compound	symmetry	case	method	remark	calculated band gap [eV]	expt.
trigonal magnesium beryllium zinc telluride (MgBeZn2Te4)	P3m1, No. 156	-	r²SCAN+D3(BJ)-ATM	-	2.28	-
tetragonal cesium lithium bromide (CsLiBr2)	P4/mmm, No. 123	-	DFT (r2SCAN)	-	3.90	-
monoclinic S2Se4TeZn7	Cm, No. 8	-	hybrid DFT (HSE06)	-	1.86	-
rhombohedral francium zinc arsenide (Fr4ZnAs2)	R-3m, No. 166	-	hybrid DFT (HSE06)	-	0.75	-
tetragonal Al3PSb2	I-4m2, No. 119	-	DFT (PBEsol)	-	0.77	-
orthorhombic vanadium phosphide (VP)	Pnma, No. 62	-	hybrid DFT (HSE06)	-	0.00	-
monoclinic rubidium silver oxide (RbAgO2)	C2/c, No. 15	-	AK13	-	1.70	-
indium phosphide (InP)	-	-	HISS	-	1.74	band gap = 1.35 eV (sphalerite, at Γ)
Pd2Ni4AgAuSn4	Immm	-	WC	-	0.00	-
rhombohedral ClLi2LuO6	R-3, No. 148	under 8 GPa	hybrid DFT (HSE06)	-	3.93	-
orthorhombic NbGa intermetallic	Cmcm, No. 63	-1% (010) biaxial strain	HSEsol	-	0.00	-
triclinic Br2ClIn	P1, No. 1	-	DD-RSH-CAM+SOC	-	5.23	-
LiBa2CuSb2	P-6m2	-	hybrid DFT (HSE06)	-	0.85	-
ScIn2AlN4	R-3m	at 2 GPa	hybrid DFT (HSE06)	-	2.97	-
tetragonal NbSeSi	P4/nmm, No. 129	-	DFT-LDA	-	0.00	-
cubic TiRuIrAl intermetallic	F-43m, No. 216	-	DFT-LDA	doubtful: the gap is so narrow that the bands may be crossed or inverted	0.03	-
CuAu-ordered AlCuS2	-	under 3 GPa	DFT (PBEsol)	-	1.63	AlCuS2 (chalcopyrite, I-42d) at ambient pressure: band gap = 3.5 eV (direct)
trigonal S3TeW2	P3m1, No. 156	-	rVV10	-	0.37	-
monoclinic lanthanum silver oxide (La2Ag2O5)	C2/m, No. 12	under biaxial strain of -4.5% in the (100) plane, other dimensions fixed	DFT (PBEsol)	-	0.00	-
CaSb2	P21/m	-	DFT (PBEsol)	-	0.00	band gap = 0 eV (a metal, no gap)
Rb2SnH6	Fm-3m	-	hybrid DFT (HSE06)	-	2.44	-
Ta2Nb3W	Cm	-	DFT (PBEsol)	-	0.00	-
hexagonal molybdenum arsenide (MoAs)	P-6m2, No. 187	ε_[0001] = -3%, uniaxial	hybrid DFT (HSE06)	-	0.00	-
rhombohedral rubidium iridium sulfide (RbIrS2)	R-3m, No. 166	-	DFT-LDA	-	1.08	-